Formula  Symmetry  Case  Theory  Remark  Result  experiment
La8Ir3  R-3  (0001)-oriented surface, slab thickness = 12.2 Å  BLYP  doubtful: it includes the strain energy of another functional's geometry  surface energy 0.69 J/m2  -
Sc3P  Pnma  (010)-oriented surface, slab thickness = 4.1 Å  LDA  -  density of states within about 0.2 eV of the Fermi level 1.623 states/eV per atom  -
CaAuAl4Ge2  R-3m  neutral C(i), simulation box of 32 atoms  r2SCAN+SOC  -  density of states within about 0.4 eV of the Fermi level 0.225 states/eV per atom  -
LaPSe  Pnma  (010)-oriented surface, slab thickness = 11.6 Å  r2SCAN+rVV10  -  work function 4.27 eV  -
CaCo4P2  P42/mnm  neutral Vac(Co), simulation box of 28 atoms  HSE06  doubtful: the cells may be in different spin or electronic states, so their differences needn't come from the stated change  density of states within about 0.4 eV of the Fermi level 0.256 states/eV per atom; net spin moment of the cell 23.57 μB  -
monoclinic yttrium sesquioxide  C2/m  Ba(Y) (site 2 of 3), 1 out of 12  r2SCAN  -  net spin moment of the cell 1 μB; largest spin moment on one atom 0.468 μB  -
HfNbAg  -  slab model of the (100) surface, roughly 8 angstroms thick  vdW-DF-cx  -  density of states within about 0.2 eV of the Fermi level 0.824 states/eV per atom  -
MnHfF6  Fm-3m  Nb(Hf), 1 out of 4  r2SCAN50  -  net spin moment of the cell 21 μB; largest spin moment on one atom 4.714 μB  -
Bi3TeSe3  P21/m  (010)-oriented surface, slab thickness = 4.0 Å  PBEsol  -  work function 4.54 eV  -
Fe4Co3Pd  I4/mmm  Rh(Co) (next to 4 Co and 8 Fe), 1 out of 12  PBEsol  -  substitution energy 0.21 eV  -
Sr3Cu4Al2  C2/m  (110)-oriented surface, slab thickness = 12.0 Å  optB88-vdW  doubtful: it includes the strain energy of another functional's geometry  surface energy 1.12 J/m2  -
Hf2NbMoC4  R3m  (11-20) surface, 8.0 Å film  HSE06  -  calculated band gap 0.00 eV  -
MgTe  R-3m  Bi substituting for Mg, 1 in 14  r2SCAN+D3(BJ)  -  lattice constant a 4.653 Å; lattice constant c 21.36 Å; mean distance from the doped site to its 4 nearest neighbours 3.139 Å; change in volume per atom 1.519 %  -
CaIn5O8  F-43m  Sn(In) (4-fold site), 1 out of 20  optB88-vdW  doubtful: it includes the strain energy of another functional's geometry  substitution energy 0.11 eV  -
IrRh2CoAl4  R-3m  (10-10)-oriented surface, slab thickness = 4.8 Å  HSE06  -  calculated band gap 0.00 eV  -
LuSBr  Pmmn  neutral S vacancy, 24-atom cell, from the pure elements  HSE06+D3(BJ)  doubtful: it includes the strain energy of another functional's geometry  defect formation energy 5.36 eV  -
Zr2TaGe6  C222  (001) surface, 20.8 Å film  PBEsol  -  density of states within about 0.2 eV of the Fermi level 0.374 states/eV per atom  -
BaY2S3  P-3m1  (10-10)-oriented surface, slab thickness = 3.4 Å  PBEsol  -  density of states within about 0.2 eV of the Fermi level 0.773 states/eV per atom  -
Sb2AsS2  C2/m  Ru(S) (3-fold site), 1 out of 12  PET-MAD-S 1.6 (machine-learned potential)  doubtful: it includes the strain energy of another functional's geometry  substitution energy 2.92 eV  -
Sc5SiS4  I4/m  (110)-oriented surface, slab thickness = 11.6 Å  LDA  -  density of states within about 0.2 eV of the Fermi level 0.517 states/eV per atom  -
ordered Sn0.375Si0.625  Pm  Bi(Sn) (site 1 of 3), 1 out of 12  PBEsol  -  substitution energy 0.98 eV  -
La2Pt6Zn  P-3m1  (0001)-oriented surface, slab thickness = 6.1 Å  PBEsol  doubtful  work function 4.77 eV  -
TaV5C6  C2/m  neutral Va(C) (site 2 of 2), simulation box of 36 atoms  r2SCAN  -  density of states within about 0.4 eV of the Fermi level 0.524 states/eV per atom  -
Ga3AlAsSb3  Pmm2  Pb(Ga) (next to 4 Sb), 1 out of 12  r2SCAN  -  lattice constant a 4.293 Å; lattice constant b 8.608 Å; lattice constant c 6.068 Å; mean distance from the doped site to its 4 nearest neighbours 2.900 Å; change in volume per atom 2.626 %  -
KCu3Se2  C2/m  neutral Vac(Se) (4-fold site), simulation box of 36 atoms  r2SCAN  -  mean outward shift of the defect site's first shell of neighbours -0.310 Å; largest shift of a host atom 0.944 Å  -
La6CuSe5  C2/m  neutral Vac(Se) (site 3 of 3), simulation box of 36 atoms  r2SCAN  -  mean outward shift of the defect site's first shell of neighbours -0.001 Å; largest shift of a host atom 0.038 Å  -
Sc8Ni6InSn  P2/m  -  r2SCAN  -  volume 17.3 Å³/atom  -
SrZnO2  P3121  (10-10) surface, 6.5 Å film  HSE06  -  electron affinity 1.82 eV  -
wolframite-type GaTaO4  P2/c  -  M05  -  calculated widest gap near the Fermi level 6.183 eV; calculated gap between filled and empty levels 6.183 eV  band gap 4.61 eV (powder, diffuse reflectance)
SrBe2N2  I4/mcm  (100)-oriented surface, slab thickness = 8.4 Å  TASK  -  ionization energy 4.44 eV  -
HfSSe  C2/m  2D form, 5-layer slab  rVV10  -  cleavage energy 0.38 J/m2  -
ScCo4Au  F-43m  Ga(Au), 1 out of 4  vdW-DF2  -  density of states within about 0.4 eV of the Fermi level 1.304 states/eV per atom; spin polarisation near the Fermi level -67.39 %; largest spin moment on one atom 1.428 μB  -